Calculated properties

Au8Sb (I4/mmm) was studied in DFT-PBEsol, where its mean atomic volume equals 17.8 Å^3/atom.

MgZn2S3 (Imm2) was studied in DFT-PBEsol, where its mean atomic volume equals 20.3 Å^3/atom.

Within GFN1-xTB (tight binding), CoIrRu16 (C2/m) is found to have a mean atomic volume of 13.9 Å^3/atom.

In experiments on RbCaF3 (Pm-3m), the volume is 17.56 Å³/atom (diffraction). RbCaF3 (P4/mbm) was studied in DFT-HSE06, where its mean atomic volume equals 17.9 Å^3/atom.

In the lab, FeNb2O6 (Pbcn) shows a volume of 11.43 Å³/atom (diffraction). Within DFT-r2SCAN, FeNb2O6 (C2/m) is found to have a mean atomic volume of 12.4 Å^3/atom.

Within DFT-r2SCAN, TaCo6Ge6 (P6/mmm) is found to have a mean atomic volume of 12.6 Å^3/atom.

Within DFT-r2SCAN, Ti2CoNiGe2 (Pmc21) is found to have a mean atomic volume of 13.6 Å^3/atom.

TiMoPt2Al4 (Pmm2) was studied in DFT-PBEsol, where its mean atomic volume equals 15.2 Å^3/atom.

Sc3As2S (Immm) was studied in r2SCAN+rVV10, where its mean atomic volume equals 19.4 Å^3/atom.

Within PET-OMAD-S (machine-learned potential), CaGa2Sn (Pnma) is found to have a mean atomic volume of 22.9 Å^3/atom.

Within DFT-r2SCAN, LaMnFeSi2 (I-4m2) is found to have a mean atomic volume of 17.9 Å^3/atom.

Measurements on LiO (P63/mmc) find a volume of 8.47 Å³/atom (diffraction). LiO (P42/mnm) was studied in MACE-MPA-0 (machine-learned potential), where its mean atomic volume equals 10.2 Å^3/atom.

L21 HfPd2Al was studied in DFT-r2SCAN, where its mean atomic volume equals 16.2 Å^3/atom.

Within r2SCAN+rVV10, Si2SeS (C2) is found to have a mean atomic volume of 25.0 Å^3/atom.

CaIn2PbBr6 (R3) was studied in mBEEF, where its mean atomic volume equals 38.2 Å^3/atom.

Within DFT-r2SCAN, IrPd3As8 (R-3) is found to have a mean atomic volume of 18.1 Å^3/atom.

Within r2SCAN+D3(BJ), Pd3Se4 (C2/m) is found to have a mean atomic volume of 19.3 Å^3/atom.

Within r2SCAN+rVV10, Tl2ReCl2Br4 (C2/m) (remark: not the ground state) is found to have a mean atomic volume of 28.5 Å^3/atom.

Within EAM (force field), FePt4Pd (P4/mmm) is found to have a mean atomic volume of 14.2 Å^3/atom.

In the lab, Ge (Fd-3m) shows a volume of 22.63 Å³/atom (298 K, diffraction). 2H-Ge was studied in PET-OMat-S (machine-learned potential), where its mean atomic volume equals 24.0 Å^3/atom.

Within HSE12s, Zr6RuTeSe (P-6) is found to have a mean atomic volume of 20.5 Å^3/atom.

Hf4Bi7Sb (I-42m) was studied in PET-MAD-S 1.6 (machine-learned potential), where its mean atomic volume equals 26.6 Å^3/atom.

Within DFT-r2SCAN, Pd4S (P-421c) is found to have a mean atomic volume of 14.9 Å^3/atom.

Within PET-MAD-S 1.6 (machine-learned potential), AgCu8 (C2/m) is found to have a mean atomic volume of 12.2 Å^3/atom.

Within DFT-PBEsol, Rh2Co5RuNi4 (Cm) (remark: doubtful: it relaxed to a cell whose proportions differ from the given one's by over 8%) is found to have a mean atomic volume of 11.3 Å^3/atom.

Ti3Mn5 (Im-3m) was studied in MACE-MPA-0 (machine-learned potential), where its mean atomic volume equals 12.8 Å^3/atom.

Within DFT-PBEsol, La3NPSb (P21/m) is found to have a mean atomic volume of 29.2 Å^3/atom.

Within PET-OMAD-S (machine-learned potential), V4W3 (I4/mmm) is found to have a mean atomic volume of 14.1 Å^3/atom.

K2FeNiCl6 (C2) was studied in DFT-PBEsol, where its mean atomic volume equals 26.2 Å^3/atom.

Within DFT-r2SCAN, ZrTa2NbN4 (P4mm) is found to have a mean atomic volume of 11.0 Å^3/atom.

As measured, Ag2HgI4 (I-4) has a volume of 36.01 Å³/atom (diffraction). Ag2HgI4 (I-42m) was studied in DFT-r2SCAN, where its mean atomic volume equals 38.5 Å^3/atom.

Zr6RuIn2 (P-62m) was studied in r2SCAN+SOC, where its mean atomic volume equals 21.9 Å^3/atom.